Calculated properties

Q: What does PET-OMat-S+D3(BJ) (machine-learned potential) give for rock-salt NaCl (Fm-3m)?
A: The volume per atom is 21.7 Å³ per atom.
In the lab, NaCl (Fm-3m) shows a volume of 22.43 Å³/atom (diffraction).

Task: estimate the PBE result for HfZr₂N₃ (P2/m, #10) (biaxial ε_∥ = -1.5%, (001) plane).
Answer: volume per atom 11.8 Å³ per atom

Q: What does PBE give for TaNbN (Cm, #8) (under uniaxial strain of +0.8% in the [100] direction)?
A: The volume per atom is 13.6 Å³ per atom.

Q: What does SevenNet-0 (machine-learned potential) give for SnWO₅ (Pm, #6)?
A: The volume per atom is 14.3 Å³ per atom.

Task: estimate the PBEsol result for lithium iron nitride (Ibam, #72) (under uniaxial strain of +1% in the [010] direction).
Answer: volume per atom 8.7 Å³ per atom

Q: What does PBE give for Mn₁₇Ag₃Sn₃Sb₃ (P31m, #157)?
A: The volume per atom is 15.8 Å³ per atom.

Task: estimate the PET-OMAD-S (machine-learned potential) result for MgHgSe₂ (R3m, #160).
Answer: volume per atom 27.4 Å³ per atom

Task: estimate the rev-vdW-DF2 result for SbBN₂ (P6̄m2, #187).
Answer: volume per atom 14.8 Å³ per atom

Task: estimate the rev-vdW-DF2 result for Zr4SSe7 (Pm).
Answer: volume per atom 25.3 Å³ per atom

Task: estimate the MACE-MPA-0 (machine-learned potential) result for TiTaSiGe (Pmmm, #47) (biaxial ε_∥ = +1%, (001) plane).
Answer: volume per atom 16.1 Å³ per atom

Task: estimate the PBE result for TaZrSi2 (Pmc21).
Answer: volume per atom 16.5 Å³ per atom

Q: What does rev-vdW-DF2 give for Ge₂SbGaTe₅ (P3m1, #156) (biaxial ε_∥ = +1%, (0001) plane)?
A: The volume per atom is 28.6 Å³ per atom.

Q: What does PBEsol give for lanthanum yttrium oxide (R3̄c, #167)?
A: The volume per atom is 15.1 Å³ per atom.

Task: estimate the CHGNet 0.3.0 (machine-learned potential) result for Ga₂AlN₃ (P3m1, #156) (under uniaxial strain of +1.5% in the [112̄0] direction).
Answer: volume per atom 11.4 Å³ per atom

Q: What does LDA give for scandium nitride (Fm3̄m, #225) (under uniaxial strain of -1% in the [111] direction)?
A: The volume per atom is 10.8 Å³ per atom.
In the lab, unstrained ScN (Fm-3m) shows a volume of 11.39 Å³/atom (diffraction).

Q: What does PBEsol give for AlInN₂ (Cm, #8)?
A: The volume per atom is 10.5 Å³ per atom.

Q: What does PET-MAD-S 1.6+D3(BJ) (machine-learned potential) give for Ca₂SnZrO₆ (Fm3̄m, #225) (under an applied pressure of 10 GPa)?
A: The volume per atom is 12.6 Å³ per atom.

Q: What does PBEsol give for MnCo₂Pt₃Ni₂ (P4mm, #99)?
A: The volume per atom is 12.4 Å³ per atom.

Task: estimate the rVV10 result for WMoN2 (P3m1).
Answer: volume per atom 12.1 Å³ per atom

Q: What does r2SCAN give for Zr₂Nb₃C₂N₃ (R3m, #160)?
A: The volume per atom is 11.5 Å³ per atom.

Q: What does SevenNet-l3i5 (machine-learned potential) give for Ca2SnTeO6 (C2/m) (+1.5% biaxial strain in the (001) plane)?
A: The volume per atom is 13.9 Å³ per atom.

Task: estimate the r2SCAN result for vanadium (Im3̄m, #229).
Answer: volume per atom 13.3 Å³ per atom
In the lab, V (Im-3m) shows a volume of 13.89 Å³/atom (diffraction).

Task: estimate the GFN1-xTB (tight binding) result for AlGa2PAs2 (Imm2).
Answer: volume per atom 22.7 Å³ per atom

Q: What does PET-OMat-S (machine-learned potential) give for silver orthoborate (R32, #155) (under uniaxial strain of -2.4% in the [0001] direction)?
A: The volume per atom is 13.8 Å³ per atom.
Experiment gives unstrained Ag3BO3 (R32) a volume of 13.59 Å³/atom (diffraction).

Task: estimate the GFN1-xTB (tight binding) result for wurtzite indium arsenide (biaxial ε_∥ = +1.2%, (112̄0) plane).
Answer: volume per atom 28.4 Å³ per atom
Experimentally, unstrained InAs (F-43m) has a volume of 27.79 Å³/atom (diffraction).

Task: estimate the PET-OMat-S (machine-learned potential) result for Ni₂AgSn (Fm3̄m, #225) (biaxial ε_∥ = +1.6%, (111) plane).
Answer: volume per atom 15.0 Å³ per atom

Q: What does r2SCAN give for TaMo₃N₄ (R3̄m, #166)?
A: The volume per atom is 10.3 Å³ per atom.

Q: What does LDA give for SnGeO₂ (P4/nmm, #129) (biaxial ε_∥ = +1.5%, (001) plane)?
A: The volume per atom is 15.2 Å³ per atom.

Task: estimate the PBEsol result for NiAg4 (C2/m).
Answer: volume per atom 15.4 Å³ per atom

Task: estimate the PET-MAD-S 1.6 (machine-learned potential) result for C15 HfZn2 (Fd-3m).
Answer: volume per atom 15.9 Å³ per atom
Experiment gives it a volume of 16.34 Å³/atom (diffraction).

Task: estimate the PBE result for WMoO₆ (P4/n, #85) (biaxial ε_∥ = +0.5%, (001) plane).
Answer: volume per atom 14.3 Å³ per atom

Task: estimate the PET-OMAD-S+D3(BJ) (machine-learned potential) result for Y₂ScInN₄ (I4/mmm, #139) (biaxial ε_∥ = +1%, (110) plane).
Answer: volume per atom 13.0 Å³ per atom